First-principles data

| crystal | symmetry | system | theory | calculated band gap [eV] | lab value |
|---|---|---|---|---|---|
| InGa2As3 | Imm2 | - | HSE03 | 0.73 | - |
| Cs2SnPbI6 (cesium tin lead iodide) | Pmn21 | - | PBE0 | 3.57 | Cs2SnPbI6 (alloy, Pnma): band gap = 1.35 eV (film, optical absorption onset) |
| ZrSSe | P3m1 | 2D sheet, 1-layer-thick film | HSE06@PBE | 1.51 | ZrSSe (P-3m1): band gap = 1.46 eV (single crystal, n-type, approximate) |
| ReMo2TaS4Te4 | Pm | - | r²SCAN+rVV10 | 0.00 | - |